Calculated properties

CuInSnS4 thiospinel (Imma, orthorhombic) by HSE06 hybrid DFT => computed minimum vertical gap between the valence and conduction bands 1.49 eV; vs experiment: CuInSnS4 (I-4): band gap 1.4 eV (nanostructure, UV-vis absorption)
Hg2Cd2ZnSe5 (C2, monoclinic) by HSE06 hybrid DFT => computed minimum vertical gap between the valence and conduction bands 0.90 eV
MgZn3Se4 (I-42m, tetragonal) by HSE06 hybrid DFT => computed minimum vertical gap between the valence and conduction bands 2.74 eV, computed band gap including spin-orbit coupling 2.60 eV
Mg2SeS (P-4m2, tetragonal) by HSE06 hybrid DFT => computed minimum vertical gap between the valence and conduction bands 3.86 eV
CdAu2SnSeS3 (Cm, monoclinic) by HSE06 hybrid DFT => computed minimum vertical gap between the valence and conduction bands 1.28 eV
Hg2GeSiP4 (I-4) by HSE06 hybrid DFT => computed minimum vertical gap between the valence and conduction bands 1.50 eV
AgCuCdSiTeSe3 (P1, triclinic) by HSE06 hybrid DFT => computed minimum vertical gap between the valence and conduction bands 1.26 eV, computed band gap including spin-orbit coupling 1.17 eV
MgHg2CdS4 (I-42m, tetragonal) by HSE06 hybrid DFT => computed minimum vertical gap between the valence and conduction bands 1.73 eV, computed band gap including spin-orbit coupling 1.72 eV
Zn2GaAsN4 (Pmn2_1, orthorhombic) by r2SCAN meta-GGA => computed minimum vertical gap between the valence and conduction bands 1.83 eV
MnGaSi (I4mm, tetragonal) by HSE06 hybrid DFT => computed minimum vertical gap between the valence and conduction bands 2.11 eV, computed band gap including spin-orbit coupling 1.86 eV
Zr3GeO8 (I-42m), no spin by r2SCAN meta-GGA => computed minimum vertical gap between the valence and conduction bands 4.75 eV
Zn2V2O7 (zinc pyrovanadate) (Fd-3m, cubic) by HSE06 hybrid DFT => computed minimum vertical gap between the valence and conduction bands 2.79 eV